DFT results

formula, symmetry, case, theory, result, experiment
ordered PdPtGe0.5Si1.5, Pm, -, PET-MAD-S 1.6 (machine-learned potential), volume 15.2 A^3/atom, -
bulk Janus 3R-MoSSe, -, "2D slab, 1 layer thick", LDA (VWN), calculated band gap 1.68 eV, "MoSSe (P3m1): optical gap 1.68 eV (film, 1 layer, photoluminescence)"
MgAl, Fd-3m, -, DFT-PBEsol, calculated band gap 0.00 eV, "MgAl (phase not stated): band gap 0 eV (metallic, no gap)"
MgLa2Ni2, P4/mbm, "Zn substituting for Ni, 25% Zn", DFT-PBEsol, N(E) within ~0.4 eV of EF 0.780 states/eV per atom, -
arsenopyrite (FeAsS), -, -, DFT (LDA), lattice parameter along the a axis 5.630 angstrom; lattice parameter b 5.560 angstrom; unit-cell parameter c 5.654 angstrom; density ρ 6.604 g/cm3; average distance from each atom to its closest neighbor 2.211 angstrom; angle β between the conventional lattice vectors a and c 112.3 °, "a = 5.761, b = 5.684, c = 5.767 Å (single crystal, 298 K, single-crystal X-ray diffraction, on the paper's own axes), density 6.07 g/cm³ (arsenopyrite)"
K4Br3Cl, Im-3m, "neutral K vacancy, 32-atom cell, from the pure elements", DFT-PBEsol, formation enthalpy 4.11 eV, -
Ga2AlP3, Imm2, -, RPBE+D3, volume 20.9 A^3/atom, -
Cd2SnO4, -, "thin (010)-oriented layer, approximately 10 Å thick, with Zn on the outermost Cd sites", hybrid DFT (HSE06), calculated smallest direct gap 2.535 eV, -
TiMoSi2, Pmn21, "neutral Si vacancy (next to 3 Mo, 2 Si and 4 Ti), 32-atom cell", DFT-PBE, mean outward relaxation of the nearest neighbours around the defect -0.019 angstrom; maximum host-atom displacement Δr_max 0.206 angstrom, -
CuO, P42/mmc, "(101) slab, thickness t = 10.1 Å", rev-vdW-DF2, N(E) within ~0.2 eV of EF 0.566 states/eV per atom, -
ordered Mg0.2Zn0.8O, Cm, "neutral zinc vacancy (site 3 of 4), 30-site supercell", DFT-PBE, mean outward relaxation of the nearest neighbours around the defect 0.228 angstrom; maximum host-atom displacement Δr_max 0.252 angstrom, -
VMnP, P4/nmm, -, DFT-PBE, enthalpy of formation -0.71 eV/atom, -